Computed values

Within PBE, tetragonal SrGa3Si (space group #107) is found to have a formation energy of -0.33 eV per atom.
Within HSE06, 3R-AgInO2 is found to have a volume of 14.8 Å³ per atom. In the lab, it shows a volume of 14.63 Å³/atom (diffraction).
Within r2SCAN, from the optical spectrum, orthorhombic Au2BiP2 (space group #63) is found to have a plasma energy of the free electrons of 5.02 eV.
Within r2SCAN+rVV10, averaged at 300 K, monoclinic InGa3AsP3 (space group #8) is found to have a mean hole mass of 0.31 mₑ.
Within r2SCAN, cubic ordered K0.75Na0.25F (space group #221) is found to have a density of 2.56 g/cm³, an energy above competing phases of 58 meV/atom and a cohesive energy of 3.77 eV/atom.
Within r2SCAN, rhombohedral K4PtTe2 (space group #166) is found to have an electronic permittivity of 4.03.
Within a fit to the RPA's screening (on r2SCAN's bands), tetragonal LiAgBr2 (space group #122) is found to have an inverse range of the screening of 1.19 Å⁻¹.
Within r2SCAN+rVV10, HgIO3 (space group P-1) is found to have a formation energy of -0.34 eV per atom.
hexagonal CsAlF4 was studied in HSE06, where its volume equals 16.5 Å³ per atom. Measurements on CsAlF4 (P-62m) find a volume of 16.12 Å³/atom (diffraction).
Within the Wannier-Mott model (on r2SCAN's masses and permittivity), Ba2CuAsF2 (space group R3m) is found to have a radius of the exciton by the Wannier-Mott model of 28.8 Å and a binding energy of the exciton by the Wannier-Mott model of 0.039 eV.
Within r2SCAN+rVV10, monoclinic Tl2ThSn2Te5 (space group #12) is found to have a static dielectric constant of 93.6.
Within r2SCAN, tetragonal LaRhSi3 (space group #107) is found to have a calculated band gap of 0.00 eV. In the lab, it shows a band gap of 0 eV (tI10 (BaNiSn3 type), a metal, no gap).
orthorhombic KCu2S2 (space group #44) (wavelength: 633, thickness: 10) was studied in r2SCAN, where its least plasma energy over polarisations equals 0.19 eV, its width of the clear window above the lowest plasmon equals 1.81 eV, its reflectance at 633 nm equals 59 %, its plasmonic quality −ε1/ε2 at 633 nm equals 0.00, its lightness L* equals 54 and its redness a* equals 43.
tetragonal K2Hf2CBi2 (space group #139) was studied in HSE06 with spin-orbit coupling, where its band gap by HSE06 with spin-orbit coupling equals 0.00 eV.
monoclinic NaAuS2 (space group #12) was studied in evGW0 from PBE, where its least direct gap by evGW0 equals 2.34 eV.
Within r2SCAN, rhombohedral CsLaO2 (space group #166) is found to have a formation energy of -2.80 eV per atom.
Within HSE06, monoclinic InTiTaO6 (space group #7) is found to have a calculated least direct gap of 4.16 eV, a density of 6.91 g/cm³ and an energy above competing phases of 56 meV/atom.
TlCuS (space group P4/nmm) was studied in r2SCAN+rVV10, averaged at 300 K, where its mean hole mass equals 0.59 mₑ.
cubic NaThMnH6 (space group #216) was studied in r2SCAN, where its electronic permittivity by r2SCAN equals 6.78.
Zn3PF3 (space group I4mm) was studied in HSE06, where its calculated least direct gap equals 3.91 eV.
Within r2SCAN, averaged at 300 K, trigonal SrMg4Sb2Te2 (space group #164) is found to have a mean hole mass of 0.99 mₑ.
Within r2SCAN, rhombohedral BaAl2Ge2O8 (space group #148) is found to have a volume of 12.9 Å³ per atom. When BaAl2Ge2O8 (C2/c) is measured, the volume is 15.11 Å³/atom (diffraction).
cubic Ra2YSbO6 (space group #225) was studied in r2SCAN+rVV10, where its static dielectric constant equals 17.6.
monoclinic NaI2O4F3 (space group #12) was studied in r2SCAN, where its density equals 4.41 g/cm³.